{"compound": "NiSi", "space_group": "Pmmn", "method": "DFT-PBEsol", "lowest ω_opt(Γ) (< 0 if imaginary) [cm^-1]": 171.3}
{"compound": "GaB₃N₂P₂", "space_group": "Pmm2", "method": "DFT (LDA)", "mh* (harmonic average over directions) [m_e]": 0.400}
{"compound": "NbRu", "space_group": "P4/mmm", "method": "DFT-PBE", "a-axis length [Å]": 3.059, "cell length c [Å]": 3.420, "mass density [g/cm³]": 10.07, "mean nearest-neighbor separation [Å]": 2.757, "expt.": "a = 3.053, c = 3.408 Å (diffraction)"}
{"compound": "ordered Hf₀.₇₅Zr₀.₂₅O₂", "space_group": "P4̄2m", "system": "ε_biax = -1.2% in the (001) plane", "method": "DFT-PBEsol", "εzz (z normal to the (001) plane) [%]": 0.552}
{"compound": "ordered Sn₀.₅Ge₀.₅", "space_group": "Fmmm", "method": "PET-OMAD-S (machine-learned potential)", "V/N [Å³ per atom]": 22.8}
{"compound": "YFe6Ga6", "space_group": "Immm", "method": "DFT (LDA)", "V/N [Å³ per atom]": 13.1}
{"compound": "TaNbO5", "space_group": "Pm", "system": "+1% biaxial strain in the (001) plane", "method": "DFT-PBEsol", "remark": "doubtful", "mh* (harmonic average over directions) [m_e]": 2.161}
{"compound": "CdCuO₂", "space_group": "P4/mmm", "method": "RPBE", "density of states within about 0.2 eV of the Fermi energy [states/eV per atom]": 0.195, "avg. Fermi velocity vF [10⁵ m/s]": 6.137}
{"compound": "AgAuPdSn", "space_group": "Pm", "method": "PET-OMat-S (machine-learned potential)", "lowest ω_opt(Γ) (< 0 if imaginary) [cm^-1]": 39.43}
{"compound": "Ag₂PbHfS₄", "space_group": "C2/m", "method": "PET-OMat-S (machine-learned potential)", "formation enthalpy [eV atom⁻¹]": -0.69}
{"compound": "ordered Ba₀.₅Sr₀.₅TiO₃", "space_group": "Pm", "system": "external pressure of 6 GPa", "method": "revPBE", "remark": "doubtful: the cell may not be fully relaxed", "calculated smallest valence-to-conduction band gap at the same k-point [eV]": 2.204, "expt.": "Ba0.5Sr0.5TiO3 (alloy, Pm-3m): smallest direct gap = 3.96 eV (film, optical transmittance)"}
{"compound": "Ta₂NbN₃", "space_group": "Imm2", "system": "Imm2 ordered phase, 42% dissimilar pairs", "method": "DFT-PBEsol", "formation enthalpy [eV atom⁻¹]": -1.37}
{"compound": "ordered SnSSe₀.₅Te₀.₅", "space_group": "P3m1", "system": "(0001) in-plane biaxial strain of +2%, no out-of-plane cell relaxation", "method": "PBE+D3(BJ)", "mean nearest-neighbor separation [Å]": 2.725, "d_min(S–first shell) [Å]": 2.643, "maximum distance from S to its first-shell neighbors [Å]": 2.651}
{"compound": "SbNbC₂", "system": "2D slab, fixed SbVC₂ cell", "method": "LDA+U", "calculated smallest valence-to-conduction band gap at the same k-point [eV]": 1.289}
{"compound": "Ga₂AlP₂As", "space_group": "P3m1", "method": "HSE06@PBE", "calculated band gap [eV]": 2.16}
{"compound": "ordered Mg₀.₅Zn₀.₅HfO₃", "space_group": "R3", "method": "HSE06@PBE", "calculated band gap [eV]": 6.36}
{"compound": "ordered In₀.₅Ga₀.₅Sb", "space_group": "C222", "method": "r2SCAN+D4", "remark": "doubtful: it includes the strain energy of another functional's geometry", "formation enthalpy [eV atom⁻¹]": 0.01}
{"compound": "diamond cubic Sn", "method": "PW91", "density of states within about 0.2 eV of the Fermi energy [states/eV per atom]": 0.082}
{"compound": "tetragonal perovskite KNbO₃", "method": "DFT-PBEsol", "remark": "without LO-TO splitting", "highest optical phonon frequency at Γ [cm^-1]": 584, "expt.": "KNbO3 (orthorhombic perovskite, Amm2): highest zone-centre phonon = 600 cm⁻¹ (ceramic, 300 K, Raman)"}
{"compound": "B1 YN", "system": "(001) in-plane biaxial strain of +1.6%, no out-of-plane cell relaxation", "method": "DFT-r2SCAN", "calculated smallest valence-to-conduction band gap at the same k-point [eV]": 1.043, "expt.": "unstrained YN (Fm-3m): smallest direct gap = 1.45 eV (powder, optical absorption edge)"}
{"compound": "InSb", "space_group": "Pmmn", "method": "DFT-r2SCAN", "remark": "doubtful", "V/N [Å³ per atom]": 28.2, "expt.": "InSb (F-43m): volume = 33.98 Å³/atom (diffraction)"}
{"compound": "Er₃Nd₅CoGa₃", "space_group": "P6₃mc", "method": "DFT-PBE", "formation enthalpy [eV atom⁻¹]": -0.35}
{"compound": "Au2In6Sn", "space_group": "P-3m1", "system": "P3m1 order with 33% unlike pairs", "method": "DFT-PBEsol", "configurational energy relative to the ordered P3̄m1 structure containing 33% unlike pairs [meV per atom]": 0.770}
{"compound": "MoV₃O₈", "space_group": "Cm", "system": "external pressure of 12 GPa", "method": "PBE+U", "density of states within about 0.4 eV of the Fermi energy [states/eV per atom]": 0.308}